Calculated properties

Task: estimate the optB88-vdW result for WPt2SSe5 in P3m1.
Answer: atomic volume 22 A^3/atom

Q: What does PET-OMat-S (machine-learned potential) give for Al5N2As3 in R3m?
A: The atomic volume is 18 A^3/atom.

Task: estimate the DFT-HSE06 result for NbGa in Cmcm.
Answer: atomic volume 16 A^3/atom

Task: estimate the B3LYP result for Li2SiSe3 in Imm2.
Answer: atomic volume 24 A^3/atom

Task: estimate the DFT-PBEsol result for ZrCu2Ga in P4/mmm.
Answer: atomic volume 15 A^3/atom

Task: estimate the PET-MAD-S 1.6 (machine-learned potential) result for Cs2ThBr5I in I4mm.
Answer: atomic volume 41 A^3/atom

Task: estimate the MS1 result for Ca3PbS4 in P4/mmm.
Answer: atomic volume 25 A^3/atom

Task: estimate the HSE12s+SOC result for 9R-barium ruthenium trioxide (-0.8% [0001] uniaxial strain).
Answer: atomic volume 14 A^3/atom
As measured, unstrained BaRuO3 (R-3m) has a volume of 13.78 Å³/atom (diffraction).